Simulation summary

HSE06@PBE run on Mg3ZnO4 (Cmmm) finished: calculated bandgap energy = 5.3 eV
PBE run on ordered Ge0.5Si0.5O2 (Cmmm, No. 65) finished: average volume per atom = 9 Å³/atom
PBEsol run on La2ScAlO6 (P4/mmm) finished: formation energy per atom = -3.4 eV atom⁻¹
LDA run on PdSeO3, 2D form, biaxial strain ε∥ = +1.5% finished: conduction band minimum below the vacuum level = 4.4 eV
PET-OMat-S (machine-learned potential) run on fluorite-type LuH2, under biaxial strain of -2% in the (001) plane finished: lowest zone-center optical phonon frequency (negative if imaginary) = 1005 1/cm
PBE run on BaSiO3 (Amm2, No. 38) finished: Debye temperature from elastic wave velocities = 432.0 K
r²SCAN+rVV10 run on TaFeGe (P-62m), spins alternating (0001) planes finished: total magnetic moment per atom = 0.0 Bohr magnetons per atom
PBE run on Sn2FeH6 (Fm-3m, No. 225) finished: volumetric mass density = 5.323 g/cm3, average nearest-neighbor distance = 1.830 Å, lattice parameter a = 7.201 Å, mean distance between the tin site and the 12 closest atoms = 2.552 Å
LDA run on Mg2CdWTe6 (Pmmn, No. 59) (remark: doubtful: it includes the strain energy of another functional's geometry) finished: formation energy per atom = -0.1 eV atom⁻¹
LDA run on ordered Sn0.5Ge0.25Si0.25 (P3m1, No. 156) (remark: doubtful) finished: modulus of rigidity (Hill average) = 38.13 GPa, E_VRH = 94.69 GPa, C11 = 116.9 GPa, C12 = 41.49 GPa, C13 = 24.02 GPa, C33 = 136.9 GPa
LDA run on Cs2AgYCl6 (Fm-3m, No. 225), under biaxial strain of -2% in the (001) plane finished: average volume per atom = 27 Å³/atom
r²SCAN run on Ca (I4/mmm, No. 139) finished: average volume per atom = 43 Å³/atom; vs observed: Ca (Fm-3m): volume 43.93 Å³/atom (298 K, diffraction)